DFT results

* WRu2Li (#225): r²SCAN-L volume 13.7 Å³/atom
* Y3Sc2GaN6 (Cmmm): PBEsol lowest zone-centre optic mode frequency (negative when imaginary) -224.6 cm-1
* PtIr2Cu3 (#187): HSE06 lowest zone-centre optic mode frequency (negative when imaginary) 38.99 cm-1
* CaInGe (P3m1): r2SCAN volume 26.0 Å³/atom
* In3Al2AsN2P2 (#8): PBEsol E_f -0.26 eV per atom
* ZrSiO4 (#216): mBEEF theoretical electronic band gap 5.16 eV; vs lab value: ZrSiO4 (amorphous): band gap = 6.0 eV
* Rh (I4/mmm): TPSS volume 14.1 Å³/atom; vs lab value: Rh (Fm-3m): volume = 13.75 Å³/atom (diffraction)
* PdNi2AgSn2 (#65): BEEF-vdW (remark: without LO-TO splitting) highest Γ-point phonon frequency 228 cm-1
* WSnS2Te2 (#5): B3LYP theoretical minimum direct band gap 2.231 eV
* GaB2NSb2 (#156), on the lattice of GaB2NAs2: PBEsol+D4+SOC density of states N(E) averaged over approximately E_F ± 0.2 eV 0.117 states/eV per atom
* RbSnP (#160): PBEsol (remark: without LO-TO splitting) highest Γ-point phonon frequency 295 cm-1
* TaMn2S6 (#12): HSE12 maximum local spin moment 3.595 μB
* B7P2As3Sb2 (#160): r2SCAN (remark: without LO-TO splitting) highest Γ-point phonon frequency 764 cm-1
* AsP3O4F4 (#1): optB86b-vdW (remark: doubtful: it includes the strain energy of another functional's geometry) mixing enthalpy with respect to Cc AsOF and Cc POF -2.520 meV per atom
* NaKSe (#166): SCAN0 volume 33.9 Å³/atom; vs lab value: NaKSe (Pnma): volume = 28.00 Å³/atom (diffraction)
* fluorite-type PtGa2 (#225), +2% uniaxial strain along [001], other dimensions held: rVV10 theoretical electronic band gap 0.00 eV; vs lab value: unstrained PtGa2 (CaF2 type, Fm-3m): band gap = 0 eV (a metal, no gap)
* KAsF6 (#148), +1.5% uniaxial strain along [0001]: PBEsol lowest zone-centre optic mode frequency (negative when imaginary) 24.55 cm-1, mean electronic dielectric constant ε_∞ 1.987, orientationally averaged refractive index in the long-wavelength limit 1.410, n_e − n_o 0.013
* FeSi-type RuSi, -1.5% uniaxial strain along [001]: HSE06 ρ_calc 8.390 g/cm³, average nearest-neighbor distance 2.360 Å, minimum distance from Ru to its nearest neighbors 2.360 Å, maximum first-shell bond length around ruthenium 2.871 Å, average strain perpendicular to the loading direction 0.518 %; vs lab value: unstrained RuSi (FeSi type, P213): density = 8.25 g/cm³
* YRu2Ga3 (#191): r2SCAN volume 17.0 Å³/atom
* ZrS2 (#11): HSEsol theoretical electronic band gap 1.63 eV; vs lab value: ZrS2 (phase not stated): band gap = 1.68 eV (single crystal, 298 K, indirect, E perpendicular to c, optical transmission)
* SrCaCu2Ga2 (P-3m1): r²SCAN+SOC density of states N(E) averaged over approximately E_F ± 0.2 eV 0.639 states/eV per atom
* ordered Cd0.25Zn0.75O (#160): TASK theoretical minimum direct band gap 1.309 eV; vs lab value: Cd0.25Zn0.75O (alloy, P63mc): band gap = 2.46 eV (film, near-band-edge luminescence)
* MgTe (F-43m), -1% uniaxial strain along [110]: PBEsol volume 33.3 Å³/atom; vs lab value: unstrained MgTe (P63mc): volume = 32.42 Å³/atom (diffraction)
* HfAg2In (#216): PET-OMAD-S (machine-learned potential) VRH shear modulus G 17.00 GPa, E_VRH 48.41 GPa, elastic stiffness constant C11 108.3 GPa, elastic stiffness constant C12 105.0 GPa, elastic stiffness constant C44 49.07 GPa, Poisson's ratio (Voigt–Reuss–Hill average) 0.424
* CdRhF6 (#148): PBEsol+SOC total magnetic moment per atom 0.12 μ_B/atom
* MoRh2Cu (#139): HSE06 density of states N(E) averaged over approximately E_F ± 0.2 eV 0.393 states/eV per atom, mean magnitude of the group velocity on the Fermi surface 6.374 10⁵ m/s
* BeZn2SeTe2 (P3m1): PET-OMat-S+D3(BJ) (machine-learned potential) lowest zone-centre optic mode frequency (negative when imaginary) 36.79 cm-1
* Pt3Au2 (#166): r²SCAN+SOC density of states N(E) averaged over approximately E_F ± 0.2 eV 0.868 states/eV per atom
* Ag2ZnSiS4 (#7), -1.5% biaxial strain in the (010) plane: DD-r²SCANH+SOC theoretical minimum direct band gap 3.579 eV; vs lab value: unstrained Ag2ZnSiS4 (Pc): optical gap = 3.28 eV (at an unstated temperature, by diffuse reflectance spectroscopy)
* AlBAsSb (#25): PET-OMat-S (machine-learned potential) volume 21.3 Å³/atom
* ordered In0.5Ga0.5P (#156): OFR2 volume 22.7 Å³/atom
* AgZn3InS5 (#1), at 2 GPa: PBEsol lowest zone-centre optic mode frequency (negative when imaginary) 43.82 cm-1